Computed values

Q: What does r²SCAN give for La3GaOS5 (No. 62)?
A: The density is 5.00 g/cm³, the energy above competing phases is -10 meV/atom and the cohesive energy is 5.58 eV/atom.

Q: What does r²SCAN give for TaNbSnC (No. 166)?
A: The bulk modulus is 172 GPa.

Task: estimate the r²SCAN result for Hf4Ta2TlB8Bi (C2/c).
Answer: formation energy -0.8 eV per atom

Task: estimate the r²SCAN result for Mg4InGa7Te16 (No. 81).
Answer: volume 33 Å³ per atom

Q: What does the study of a defect (r2SCAN+rVV10, against HSE06's band edges) give for interstitial H in MgHgTe2 (I-42d)?
A: The defect's formation energy in mid-gap, under the growth that favours it is 1.64 eV.

Q: What does r²SCAN give for Ir2Be2Zn (I4/mmm)?
A: The volume is 11 Å³ per atom.

Q: What does RPBE give for the (0001) surface of Pt8Ag14F (No. 166)?
A: The adsorption energy of OOH by RPBE is 4.54 eV.

Q: What does r²SCAN give for CsLa12Zn6Ge5AsO13 (Pm)?
A: The formation energy is -2.4 eV per atom.

Task: estimate the r2SCANh result for Ag15Al16SbTe8S24 (No. 1) (treated as non-magnetic).
Answer: formation energy -0.8 eV per atom

Task: estimate the r²SCAN result for Li2Ni2Ga3 (No. 166).
Answer: volume 13 Å³ per atom

Task: estimate the GGA-PBEsol result for the (021) surface of HfZr2TiC2N2 (No. 65).
Answer: surface energy 1.7 J/m²

Task: estimate the r²SCAN result for tau7-Fe2Al3Si3.
Answer: formation energy -0.2 eV per atom

Q: What does r²SCAN give for RbReF6 (No. 148) (remark: the magnetic order is undecided)?
A: The largest atomic moment is 0.91 μB, the magnetisation is 0.18 T and the lead of parallel spins over the best other order is 0.0 meV per magnetic atom.

Task: estimate the BEEF-vdW, on RPBE's structures result for the (120) surface of orthorhombic CoSe2 (Pnnm) (slab: large).
Answer: adsorption energy of O by BEEF-vdW 1.59 eV, adsorption energy of OOH by BEEF-vdW 3.84 eV and adsorption energy of O less that of OOH by BEEF-vdW -2.25 eV

Task: estimate the r²SCAN result for WAlGe (P3212).
Answer: net magnetic moment 0.0 μB per atom

Task: estimate the r²SCAN result for Zr2N2Te (P63/mmc).
Answer: formation energy -1.7 eV per atom

Task: estimate the r²SCAN result for Ta5AlC6 (No. 12).
Answer: net magnetic moment 0.0 μB per atom

Task: estimate the r²SCAN result for gamma-CaP2O6.
Answer: calculated least direct gap 6.60 eV

Task: estimate the r²SCAN result for the (116) surface of Ti3NbGaGe7 (No. 44).
Answer: surface energy 1.2 J/m²

Task: estimate the r2SCAN+rVV10 result for Zn2SnGeN4 (No. 7).
Answer: volume 12 Å³ per atom

Task: estimate the r2SCAN+U+rVV10 result for CuReO4 (Pnma).
Answer: bulk modulus 38 GPa
In the lab, CuReO4 (I41cd) shows a bulk modulus of 26 GPa (295 K, synchrotron X-ray diffraction in a diamond anvil cell with helium).

Q: What does r²SCAN give for Fe3Pt (No. 223) (elements: metals)?
A: The energy of the cheapest swap of two unlike atoms is 0.71 eV.

Q: What does r²SCAN give for Zr4TaC5 (I4/m)?
A: The volume is 13 Å³ per atom.

Q: What does QSGW give for ordered In0.75Ga0.25N (No. 31)?
A: The least direct gap by QSGW is 1.76 eV.